| compound | space group | case | method | remark | result | observed |
|---|---|---|---|---|---|---|
| orthorhombic Y$_{3}$GaS$_{6}$ | No. 36 | at 300 K | r2SCAN | - | κ$_{L}$ 3.5 W m⁻¹ K⁻¹; k$_{L}$ (no isotope scattering) 3.5 W m⁻¹ K⁻¹; phonon thermal conductivity for a grain size of 100 nm 2.2 W m⁻¹ K⁻¹; thermal diffusivity α (lattice only) 2.1 mm²/s; volumetric specific heat at constant volume 1.65 MJ/(m³ K); heat-capacity-weighted anharmonic phonon linewidth as a percentage of frequency 1.5 | - |
| rhombohedral AgBi$_{2}$RuO$_{6}$ | No. 146 | at 300 K | r2SCAN | - | κ$_{L}$ along a 1.2 W m⁻¹ K⁻¹; κ$_{L}$,b 1.2 W m⁻¹ K⁻¹; lattice part of the thermal conductivity along c 1.2 W m⁻¹ K⁻¹ | - |
| CdGaSbTe | R3m | at 300 K | r2SCAN+rVV10 | - | κ$_{L}$ along a 7.4 W m⁻¹ K⁻¹; κ$_{L}$,b 7.4 W m⁻¹ K⁻¹; lattice part of the thermal conductivity along c 5.9 W m⁻¹ K⁻¹ | - |
| TbNbO4 | C2/c | at 300 K | r2SCAN | - | κ$_{L}$ along a 5.3 W m⁻¹ K⁻¹; κ$_{L}$,b 4.0 W m⁻¹ K⁻¹; lattice part of the thermal conductivity along c 5.3 W m⁻¹ K⁻¹ | - |
| orthorhombic Mg$_{2}$SnS$_{4}$ | No. 62 | at 600 K | r2SCAN | - | κ$_{L}$ 1.5 W m⁻¹ K⁻¹; k$_{L}$ (no isotope scattering) 1.5 W m⁻¹ K⁻¹; phonon thermal conductivity for a grain size of 100 nm 1.2 W m⁻¹ K⁻¹; thermal diffusivity α (lattice only) 0.80 mm²/s; volumetric specific heat at constant volume 1.84 MJ/(m³ K); heat-capacity-weighted anharmonic phonon linewidth as a percentage of frequency 5.4 | - |
| Gd2Si2O7 | P21/c | at 600 K | r2SCAN | - | κ$_{L}$ along a 2.2 W m⁻¹ K⁻¹; κ$_{L}$,b 2.2 W m⁻¹ K⁻¹; lattice part of the thermal conductivity along c 2.4 W m⁻¹ K⁻¹ | - |
| triclinic SrPdVO$_{5}$ | No. 2 | at 600 K | r2SCAN | - | κ$_{L}$ along a 1.9 W m⁻¹ K⁻¹; κ$_{L}$,b 2.0 W m⁻¹ K⁻¹; lattice part of the thermal conductivity along c 2.9 W m⁻¹ K⁻¹ | - |
| cubic ordered In$_{0.75}$Al$_{0.25}$Sb | No. 215 | at 300 K | r2SCAN+rVV10 | - | κ$_{L}$ 12 W m⁻¹ K⁻¹; k$_{L}$ (no isotope scattering) 12 W m⁻¹ K⁻¹; phonon thermal conductivity for a grain size of 100 nm 4.6 W m⁻¹ K⁻¹; thermal diffusivity α (lattice only) 10 mm²/s; volumetric specific heat at constant volume 1.19 MJ/(m³ K); heat-capacity-weighted anharmonic phonon linewidth as a percentage of frequency 0.75 | - |
| V5Si3 | I4/mcm | at 600 K | r2SCAN | metallic, and in good metals electrons carry most of the heat; the lattice part leaves out scattering by electrons, so may be too high | κ$_{L}$ along a 7.8 W m⁻¹ K⁻¹; κ$_{L}$,b 7.8 W m⁻¹ K⁻¹; lattice part of the thermal conductivity along c 8.2 W m⁻¹ K⁻¹ | - |
| MnTiO$_{3}$-II | - | at 300 K | r2SCAN+U | - | κ$_{L}$ along a 7.5 W m⁻¹ K⁻¹; κ$_{L}$,b 7.5 W m⁻¹ K⁻¹; lattice part of the thermal conductivity along c 7.4 W m⁻¹ K⁻¹ | - |
| orthorhombic MnVO$_{4}$ | No. 74 | at 600 K | r2SCAN+U | - | κ$_{L}$ 6.0 W m⁻¹ K⁻¹; k$_{L}$ (no isotope scattering) 6.0 W m⁻¹ K⁻¹; phonon thermal conductivity for a grain size of 100 nm 5.0 W m⁻¹ K⁻¹; thermal diffusivity α (lattice only) 1.7 mm²/s; volumetric specific heat at constant volume 3.57 MJ/(m³ K); heat-capacity-weighted anharmonic phonon linewidth as a percentage of frequency 4.0 | - |
| monoclinic MgNiSi$_{2}$O$_{6}$ | No. 15 | at 300 K | r2SCAN+U | - | κ$_{L}$ along a 10 W m⁻¹ K⁻¹; κ$_{L}$,b 10 W m⁻¹ K⁻¹; lattice part of the thermal conductivity along c 16 W m⁻¹ K⁻¹ | - |
| HfNb3O6 | R-3 | at 600 K | r2SCAN | - | κ$_{L}$ 6.0 W m⁻¹ K⁻¹; k$_{L}$ (no isotope scattering) 6.0 W m⁻¹ K⁻¹; phonon thermal conductivity for a grain size of 100 nm 3.5 W m⁻¹ K⁻¹; thermal diffusivity α (lattice only) 2.2 mm²/s; volumetric specific heat at constant volume 2.76 MJ/(m³ K); heat-capacity-weighted anharmonic phonon linewidth as a percentage of frequency 2.2 | - |
| orthorhombic BaGa$_{2}$O$_{4}$ | No. 36 | at 300 K | r2SCAN | - | κ$_{L}$ along a 2.4 W m⁻¹ K⁻¹; κ$_{L}$,b 2.2 W m⁻¹ K⁻¹; lattice part of the thermal conductivity along c 2.5 W m⁻¹ K⁻¹ | - |
| tetragonal ZnGa$_{2}$S$_{4}$ | No. 111 | at 300 K | r2SCAN | - | κ$_{L}$ 16 W m⁻¹ K⁻¹; k$_{L}$ (no isotope scattering) 17 W m⁻¹ K⁻¹; phonon thermal conductivity for a grain size of 100 nm 7.2 W m⁻¹ K⁻¹; thermal diffusivity α (lattice only) 8.9 mm²/s; volumetric specific heat at constant volume 1.78 MJ/(m³ K); heat-capacity-weighted anharmonic phonon linewidth as a percentage of frequency 0.70 | - |
| orthorhombic ZnScAlS$_{4}$ | No. 74 | at 300 K | r2SCAN | - | κ$_{L}$ along a 7.7 W m⁻¹ K⁻¹; κ$_{L}$,b 7.7 W m⁻¹ K⁻¹; lattice part of the thermal conductivity along c 7.6 W m⁻¹ K⁻¹ | - |
| monoclinic Ca$_{2}$RhZrO$_{6}$ | No. 14 | at 300 K | r2SCAN | - | κ$_{L}$ along a 5.9 W m⁻¹ K⁻¹; κ$_{L}$,b 6.0 W m⁻¹ K⁻¹; lattice part of the thermal conductivity along c 6.2 W m⁻¹ K⁻¹ | - |
| tetragonal BaSr$_{2}$GaO$_{4}$F | No. 140 | at 600 K | r2SCAN | - | κ$_{L}$ along a 1.6 W m⁻¹ K⁻¹; κ$_{L}$,b 1.6 W m⁻¹ K⁻¹; lattice part of the thermal conductivity along c 1.7 W m⁻¹ K⁻¹ | - |
| KLuO2 | R-3m | at 300 K | r2SCAN | - | κ$_{L}$ 10 W m⁻¹ K⁻¹; k$_{L}$ (no isotope scattering) 10 W m⁻¹ K⁻¹; phonon thermal conductivity for a grain size of 100 nm 7.0 W m⁻¹ K⁻¹; thermal diffusivity α (lattice only) 4.3 mm²/s; volumetric specific heat at constant volume 2.34 MJ/(m³ K); heat-capacity-weighted anharmonic phonon linewidth as a percentage of frequency 1.9 | - |
| monoclinic NaSmCoWO$_{6}$ | No. 4 | at 300 K | r2SCAN+U | - | κ$_{L}$ along a 3.9 W m⁻¹ K⁻¹; κ$_{L}$,b 3.8 W m⁻¹ K⁻¹; lattice part of the thermal conductivity along c 3.3 W m⁻¹ K⁻¹ | - |
| stannite Cu$_{2}$CdSnS$_{4}$ | - | at 300 K | r2SCAN | - | κ$_{L}$ along a 6.5 W m⁻¹ K⁻¹; κ$_{L}$,b 6.5 W m⁻¹ K⁻¹; lattice part of the thermal conductivity along c 5.2 W m⁻¹ K⁻¹ | - |
| emplectite BiCuS$_{2}$ | - | at 300 K | r2SCAN+rVV10 | - | κ$_{L}$ 2.9 W m⁻¹ K⁻¹; k$_{L}$ (no isotope scattering) 2.9 W m⁻¹ K⁻¹; phonon thermal conductivity for a grain size of 100 nm 1.7 W m⁻¹ K⁻¹; thermal diffusivity α (lattice only) 1.6 mm²/s; volumetric specific heat at constant volume 1.79 MJ/(m³ K); heat-capacity-weighted anharmonic phonon linewidth as a percentage of frequency 3.7 | thermal conductivity 0.5 W/(m K) (300 K) |
| orthorhombic MgGaMoO$_{4}$ | No. 74 | at 600 K | r2SCAN+U | - | κ$_{L}$ along a 14 W m⁻¹ K⁻¹; κ$_{L}$,b 14 W m⁻¹ K⁻¹; lattice part of the thermal conductivity along c 12 W m⁻¹ K⁻¹ | - |
| monoclinic NaCaSiO$_{3}$(OH) | No. 4 | at 300 K | r2SCAN | - | κ$_{L}$ along a 2.4 W m⁻¹ K⁻¹; κ$_{L}$,b 3.7 W m⁻¹ K⁻¹; lattice part of the thermal conductivity along c 2.5 W m⁻¹ K⁻¹ | - |